Calculated properties

Formula; Space group; Case; Theory; Calculated lowest direct band-gap energy E_dir [eV]; measured
zinc blende Si0.5Ge0.5(110) surface; F-43m; H-capped slab of thickness 9.8 Å; r2SCAN+rVV10; 1.275; -
BiSbSeTe2; R3m; -; PBE0@PBE; 0.353; -
α-Al2O3(10-11) surface; R-3c; slab thickness = 9.9 Å; HSE06@PBE; 5.458; bulk Al2O3 (α, R-3c): band gap = 8.8 eV (direct)
Bi4Sb2STe8; C2/m; nanosheet, 1L; rVV10; 1.017; -
CdHgTe2; P3m1; (11-20) surface, 11.5 Å film; rSCAN; 1.211; -
CaZn2Sb2; P-3m1; (10-11) surface, 6.9 Å film; r²SCAN; 1.106; bulk CaZn2Sb2 (P-3m1): band gap = 0.26 eV (polycrystal, thermal gap from the Seebeck maximum)
fergusonite YNbO4; C2/c; (010) surface, 16.4 Å film; HSE06@PBE; 5.499; bulk YNbO4 (C2/c): optical gap = 4.1 eV (absorbance spectrum)
ordered Hg0.5Zn0.5S(10-10) surface; P6_3mc; slab thickness = 10.2 Å; HSE06; 1.657; -